First-principles data

Compound & Symmetry & Functional & Remark & Calculated band gap [eV] & experiment \\
\hline
Rb$_3$AgO$_3$ & P$\bar{1}$ & r2SCAN & - & 1.6 & - \\
K2SrP2O6 & C2/m & r2SCAN & - & 5.5 & - \\
NaLiFe$_2$P$_2$ & P4mm & HSE06 & - & 0.7 & - \\
C$_{13}$H$_9$ClO$_2$ & P$\bar{1}$ & HSE06 & - & 4.4 & - \\
orthorhombic EuScO$_3$ & - & r2SCAN & - & 0.4 & - \\
BiNi2FeO6 & R3 & HSE06 & - & 1.8 & - \\
LaPr$_2$N$_3$ & Immm & HSE06 & 4f levels left out & 0.7 & - \\
CaScAg$_6$ & C2/m & r2SCAN & - & 0.0 & - \\
RhTe$_6$I$_3$ & R$\bar{3}$c & HSE06 & - & 1.4 & - \\
RbPbBeBr$_5$ & C2/c & r2SCAN+rVV10 & - & 3.4 & - \\
TiTa$_2$Sn & Cmcm & r2SCAN & - & 0.0 & - \\
CdGa$_4$As$_4$Se & R3m & HSE06 & - & 1.1 & - \\
SrSb$_2$S$_4$ & Cc & r2SCAN+rVV10 & - & 1.9 & - \\
CaGeIrO$_5$ & C2/c & HSE06 & - & 1.5 & - \\
KEu(NH$_2$)$_3$ & P2$_1$/c & HSE06 & - & 0.7 & - \\
C$_{19}$H$_{16}$O$_2$ & P$\bar{1}$ & HSE06 & - & 3.9 & - \\
MgNi$_2$As & Cmcm & r2SCAN & - & 0.0 & - \\
Cs4ZnO3 & P21/c & HSE06 & - & 3.2 & - \\
Li$_2$CoCr$_2$O$_6$ & C2/m & HSE06 & - & 0.0 & - \\
NZP-type CdZr$_4$(PO$_4$)$_6$ & - & HSE06 & - & 5.9 & - \\
SrCaAs$_2$ & P$\bar{6}$2m & GW (G₀W₀@r2SCAN) & - & 1.0 & - \\
LaTaN$_2$S & P4mm & HSE06 & - & 1.6 & - \\
VFeGaC & P-3m1 & r2SCAN & - & 0.0 & - \\
C$_4$H$_4$N$_6$O$_5$ & P2$_1$/c & r2SCAN+rVV10 & - & 1.5 & optical gap = 2.45 eV (295 K, optical absorption edge) \\